Formula  Symmetry  System  Functional  Remark  Result  experiment
Cu3Zn2  Immm  (001) surface, 13.3 Å film  GGA-PBE  -  WF 4.41 eV  -
rock-salt NbC  Fm-3m  (001) surface, 6.7 Å film  GGA-PBE  doubtful: it includes the strain energy of another functional's geometry  surface energy 1.30 J m⁻²  NbC (Fm-3m): mean surface energy = 2.35 J/m²
L12-ordered Fe₃Pt  -  -  GGA-PBEsol  -  density of states within about 0.2 eV of the Fermi energy 1.155 states/eV per atom; spin polarization ratio near the Fermi energy -35.31 %; maximum site-projected spin moment 2.520 Bohr magnetons  ordered moment = 2.7 μB (for Fe)
Li5Mg  P-6m2  (11-20) surface, 4.6 Å film  GGA-PBEsol  -  surface energy 0.58 J m⁻²  -
C16 Al₂Cu  -  Cu-site Li, 1 in 8  GGA-PBE  -  density of states within about 0.4 eV of the Fermi energy 0.335 states/eV per atom  -
rhombohedral InAlO₃  R3c  (11-20) surface plane, 10.4 Å film  PBE+D3  -  E_vac − E_VBM 6.55 eV  -
B20 RhGe  P213  (001) surface, 4.9 Å film  GGA-PBE  doubtful  density of states within about 0.2 eV of the Fermi energy 0.378 states/eV per atom  -
monoclinic ordered NiGe₀.₅Si₀.₅  P2₁/m  (010) surface plane, 5.1 Å film  GGA-PBEsol  -  surface energy 1.85 J m⁻²  -